Simulation summary

Compound & Symmetry & System & Functional & Calculated VBM–CBM gap [eV] & experimental value \\
\hline
(110) NaCl-type barium telluride surface & - & slab thickness = 7.4 Å & HSE06 & 1.61 & - \\
orthorhombic manganese phosphide & Pnma, orthorhombic & - & WC & 0.00 & band gap = 0 eV (a metal, no gap) \\
(110) monoclinic MgPb$_{4}$SnS$_{6}$ surface & P2/m, monoclinic & slab thickness = 10.8 Å & PBE & 0.67 & - \\
defect stannite HgIn$_{2}$Te$_{4}$ & - & - & HSE06@PBE & 1.06 & band gap = 0.9 eV (defect stannite, single crystal, 300 K, direct, E perpendicular to c, electroreflectance) \\
CaBe2Ge2 & P4/nmm & - & MS2 & 0.00 & - \\
beta-zirconium nitride chloride & - & - & LDA & 1.71 & band gap = 2.5 eV \\
(010) monoclinic potassium hydrogen sulfide surface & P2$_{1}$/m, monoclinic & slab thickness = 9.7 Å & HSE06 & 4.21 & - \\
(010) monoclinic BaGa$_{2}$As$_{2}$ surface & P2$_{1}$/c, monoclinic & slab thickness = 4.9 Å & HSE06@PBE & 0.97 & - \\
orthorhombic HfSnO$_{4}$ & Cmmm, orthorhombic & - & HSE06 & 3.83 & - \\
monoclinic CoC$_{2}$N$_{2}$S$_{2}$ & C2/m, monoclinic & 2D sheet, number of layers: 1 & HSEsol & 1.78 & bulk CoC2N2S2 (C2/m): band gap = 3.2 eV (powder, diffuse reflectance) \\
wurtzite ZnS & P63mc & (10-10) surface, 13.3 Å film & PBE0@PBE & 4.05 & bulk ZnS (2H, P63mc): band gap = 3.91 eV (2 K, gap at Gamma) \\
ZnTlAlO4 & R3m & - & RPBE+U & 1.04 & - \\
LiNiO2 & C2/m & (100) surface, 7.1 Å film & PBEsol & 0.00 & bulk LiNiO2 (R-3m): band gap = 0.4 eV (powder) \\
(110) rocksalt lead selenide surface & Fm-3m, cubic & slab thickness = 4.4 Å & HSE06@PBE & 2.09 & bulk PbSe (Fm-3m): band gap = 0.28 eV (direct) \\
orthorhombic beryllium bromide & Ibam, orthorhombic & - & GW (G₀W₀@PBEsol) & 7.58 & - \\
rocksalt magnesium sulfide & Fm-3m, cubic & - & PBEsol & 2.73 & - \\